* C3 Ge1 Pb4 (R3m): rev-vdW-DF2 density of states N(E) averaged over approximately EF ± 0.2 eV 0.224 states/eV per atom
* Mn-Ni compound MnNi (Amm2), uniaxial [010] strain of +1%: DFT-PBEsol cell volume per atom 10.8 A^3/atom [experiment: unstrained MnNi (P4/mmm): volume 11.89 Å³/atom (diffraction)]
* Be (P63/mmc): DFT-PBEsol density of states N(E) averaged over approximately EF ± 0.2 eV 0.058 states/eV per atom, unscreened plasma energy averaged over polarisation directions 5.703 eV, Drude plasma frequency for light polarized in the basal plane 6.111 eV, intraband plasma frequency ωp (E ∥ c) 4.785 eV, ρ0λ averaged over transport directions 19.14 10⁻¹⁶ Ω m², ρλ perpendicular to the c-axis 17.05 10⁻¹⁶ Ω m²
* Bi1 Ge1 In1 Te4, free-standing 2D crystal: DFT-PBEsol mean nearest-neighbour distance 2.929 Å, thickness between the outermost atoms 10.72 Å, a 4.231 Å, mean distance between the indium site and the 6 closest atoms 2.985 Å
* ordered In0.5Ga0.5Te (I222), biaxially strained by +2.4% in the (001) plane, cell otherwise fixed: PET-MAD-S 1.6 (machine-learned potential) strain-induced change in total energy 6.150 meV atom⁻¹, mean biaxial stress (tension positive) 1.265 GPa
* cobalt nickel silicide Co3Ni2Si10 (Immm), +3% equibiaxial strain in (001): LAK density of states N(E) averaged over approximately EF ± 0.4 eV 0.207 states/eV per atom
* strontium titanium tin oxide Sr2TiSnO6 (I4/m), -0.5% equibiaxial strain in (001): DFT-PBEsol (remark: doubtful) harmonic average of the effective mass of holes over crystal directions 1.797 mₑ
* smithsonite (zinc carbonate) (R-3c), uniaxial [0001] strain of -3.6%: DFT-PBEsol a 4.703 Å, c 14.35 Å, density 4.546 g cm⁻³, mean nearest-neighbour distance 1.453 Å, smallest first-neighbour distance of carbon 1.293 Å, maximum distance from C to its first-shell neighbors 1.293 Å [experiment: unstrained ZnCO3 (smithsonite, R-3c): a = 4.66, c = 14.99 Å, density 4.3 g/cm³ (single crystal, specific gravity)]
* Cd1 Cu4 S8 Sn2 Zn1 (P-42m), -0.5% equibiaxial strain in (001): DFT-PBEsol a 5.424 Å, c 10.89 Å, density 4.797 g cm⁻³, mean nearest-neighbour distance 2.315 Å, smallest first-neighbour distance of tin 2.443 Å, maximum distance from Sn to its first-shell neighbors 2.444 Å
* calcium gallium arsenide Ca5Ga2As6 (Pbam), +2.4% equibiaxial strain in (100): DFT-PBEsol cell volume per atom 24.3 A^3/atom [experiment: unstrained Ca5Ga2As6 (Pbam): volume 23.90 Å³/atom (diffraction)]
* gadolinium platinum germanide GdPtGe2 (Immm): PBE+U maximum site-projected spin moment 6.920 μ_B
* In2TeSe (P63mc): DFT (LDA) lowest optical phonon frequency at Γ (imaginary shown as negative) 15.65 1/cm
* As1 Br1 Hg1 Zn1 (P3m1): DFT-PBEsol cell volume per atom 26.9 A^3/atom
* titanium vanadium oxide TiVO3 (R3c), pressure: 5 GPa: DFT-PBEsol cell volume per atom 9.6 A^3/atom
* manganese aluminum carbide Mn3AlC (Pm-3m): DFT-PBE density of states N(E) averaged over approximately EF ± 0.2 eV 0.766 states/eV per atom, near-EF spin polarization -42.11 %, maximum site-projected spin moment 1.352 μ_B [experiment: ordered moment 1.25 μB (perovskite type, for Mn)]
* 2H-ScCuO2 (P6_3/mmc), pressure: 3 GPa: DFT-PBE theoretical Eg^dir 2.374 eV [experiment: ScCuO2 (3-layer polytype, R-3m) at ambient pressure: optical gap 3.88 eV (powder, UV-vis absorption spectra)]
* ordered MgS0.5Se0.5 (P-4m2): DFT-HSE06 theoretical Eg^dir 3.850 eV
* antifluorite Li2Se (Fm-3m): rSCAN cell volume per atom 18.0 A^3/atom [experiment: volume 18.05 Å³/atom (diffraction)]
* ordered Mg0.25Zn0.75O (Pm): DFT-PBEsol (remark: doubtful: it includes the strain energy of another functional's geometry) formation energy from the elements -1.76 eV atom⁻¹
* beryllium cadmium zinc telluride BeCd4Zn3Te8 (Pm), -2% equibiaxial strain in (100): PBE0@PBE theoretical Eg^dir 2.688 eV
* B1 rubidium fluoride, -1% equibiaxial strain in (110): DFT-PBE density 3.707 g cm⁻³, mean nearest-neighbour distance 2.843 Å, smallest first-neighbour distance of rubidium 2.843 Å, maximum distance from Rb to its first-shell neighbors 2.869 Å, out-of-plane strain normal to (110) 0.812 % [experiment: unstrained RbF (rock-salt, Fm-3m): density 3.74 g/cm³]
* tetragonal bismuthyl chloride (P4/nmm), uniaxial [001] strain of -1%: PBE+D3(BJ) cell volume per atom 18.5 A^3/atom [experiment: unstrained BiOCl (P4/nmm): volume 18.52 Å³/atom (diffraction)]
* Ge1 Si11 (C222): DFT-r2SCAN formation energy from the elements 0.43 eV atom⁻¹
* Cl1 H1 Na2 (R-3m): DFT-PBEsol formation energy from the elements -1.00 eV atom⁻¹